DFT results

Task: estimate the DFT (PBE) result for Gd-211 (Gd211).
Answer: length of lattice vector a 12.356 angstrom, unit cell dimension b 5.757 angstrom and lattice parameter c 7.325 angstrom
Measurements on it find a = 12.321, b = 5.724, c = 7.226 Å (diffraction, on the paper's own axes).

Q: What does DFT (PBEsol) give for perovskite potassium magnesium fluoride?
A: The length of lattice vector a is 3.991 angstrom.
In the lab, it shows a = 4.01 Å (E2_1 (perovskite type)).